{"formula": "KHgSb", "sg": "P63/mmc", "xc": "revPBE", "lowest zone-center optical phonon frequency (negative if imaginary) [1/cm]": 17.38}
{"formula": "ScLaTiAlO6", "sg": "R3, No. 146", "xc": "LDA", "volume [Å³/atom]": 11}
{"formula": "B2NSb", "sg": "P-6m2, No. 187", "xc": "rev-vdW-DF2", "remark": "doubtful", "cell parameter along the c axis [Å]": 6.399}
{"formula": "CuInSn", "sg": "Cm, No. 8", "xc": "PBEsol", "volume [Å³/atom]": 21}
{"formula": "K2MgSnO4", "sg": "F-43m, No. 216", "xc": "MACE-MPA-0 (machine-learned potential)", "volume [Å³/atom]": 22}
{"formula": "CuGaW2O8", "sg": "P2, No. 3", "case": "+0.5% equibiaxial strain in (010)", "xc": "PET-OMat-S+D3(BJ) (machine-learned potential)", "volume [Å³/atom]": 11}
{"formula": "Pb3SiSe", "sg": "P3m1, No. 156", "xc": "vdW-DF-cx", "volume [Å³/atom]": 29}
{"formula": "Al3Ta3N8", "sg": "Pm, No. 6", "case": "in the unit cell of Al3V3N8", "xc": "HSE06", "calculated band gap [eV]": 2.3}
{"formula": "YGaN2", "sg": "R-3m, No. 166", "xc": "PBEsol", "elastic stiffness c13 [GPa]": 99.99, "elastic stiffness c33 [GPa]": 344.6, "elastic stiffness c44 [GPa]": 61.60, "Poisson's ratio (Hill)": 0.388, "speed of sound (longitudinal, polycrystalline) [km/s]": 6.124, "aggregate shear-wave velocity VS [km/s]": 2.621}
{"formula": "B3Sb2As", "sg": "Imm2, No. 44", "case": "-0.75% equibiaxial strain in (001)", "xc": "LDA", "hole effective mass mh* harmonically averaged over directions [m_0]": 0.230, "E(ε) − E(0) [meV/atom]": 1.454, "mean in-plane stress (negative in compression) [GPa]": -1.965}
{"formula": "Ag3Sn", "sg": "Pm-3m", "xc": "PBEsol", "bulk elastic modulus [GPa]": 100}
{"formula": "Li4Rh2HgPb", "sg": "R3m", "case": "on the lattice of Li4Rh2ZnPb", "xc": "PBE", "calculated band gap [eV]": 0.0}
{"formula": "zinc-blende AlN", "case": "+2% equibiaxial strain in (111)", "xc": "PW91", "static k value": 9, "lab value": "AlN (F-43m): static permittivity = 8.07 (film, from the ellipsometric dielectric function)"}
{"formula": "Co", "sg": "Im-3m, No. 229", "xc": "PBEsol", "volume [Å³/atom]": 11, "lab value": "Co (Fm-3m): volume = 11.13 Å³/atom (diffraction)"}
{"formula": "Sr2RuSnO6", "sg": "C2/m, No. 12", "case": "[010]–[001] shear strain: +1.5%", "xc": "LDA", "DOS within ~0.2 eV of EF [states/eV per atom]": 0.486, "spin polarisation near the Fermi level [%]": -95.21, "highest spin magnetic moment among all atomic sites [μ_B]": 1.307}
{"formula": "Cd3Ga2SnO8", "sg": "Cm, No. 8", "xc": "PBE", "a-axis lattice constant [Å]": 18.37, "cell parameter along the b axis [Å]": 3.400, "cell parameter along the c axis [Å]": 6.045, "volumetric mass density [g/cm3]": 6.412, "mean nearest-neighbour (NN) spacing [Å]": 2.052, "cell angle beta (conventional cell) [°]": 97.03}
{"formula": "AlB3N4", "sg": "Imm2, No. 44", "xc": "GFN1-xTB (tight binding)", "remark": "doubtful: it relaxed to a cell whose proportions differ from the given one's by over 8%", "hole effective mass mh* harmonically averaged over directions [m_0]": 1.351}
{"formula": "Bi3Sb3Se2STe6", "case": "2D slab", "xc": "HSE06", "calculated band gap [eV]": 1.4}
{"formula": "Sc2PbSnO6", "sg": "P4/mmm, No. 123", "xc": "r2SCAN", "remark": "doubtful: two programs disagree under PBEsol", "DOS within ~0.2 eV of EF [states/eV per atom]": 0.495}
{"formula": "rock-salt InN", "sg": "Fm-3m", "case": "-2.25% biaxial strain in the (001) plane, other dimensions held", "xc": "GFN1-xTB (tight binding)", "E(ε) − E(0) [meV/atom]": 15.16, "mean in-plane stress (negative in compression) [GPa]": -8.390}
{"formula": "L12 Fe3Pt", "xc": "TPSS", "magnetic moment [Bohr magnetons per atom]": 2.1, "lab value": "Fe0.75Pt0.25 (alloy, Fm-3m): saturation moment per atom = 2.2 μB (magnetization)"}
{"formula": "Cu2CdSnO4", "sg": "P-3m1, No. 164", "case": "+1.6% (11-20) biaxial strain, out-of-plane dimension fixed", "xc": "r2SCAN", "E(ε) − E(0) [meV/atom]": 6.254, "mean in-plane stress (negative in compression) [GPa]": 4.440}
{"formula": "La2RuAlO6", "sg": "P4/mmm, No. 123", "xc": "vdW-DF", "remark": "doubtful", "magnetic moment [Bohr magnetons per atom]": 0.0}
{"formula": "TiSi", "sg": "Cmmm, No. 65", "xc": "LAK", "DOS within ~0.2 eV of EF [states/eV per atom]": 0.517, "mean Fermi speed [10⁵ m/s]": 4.772}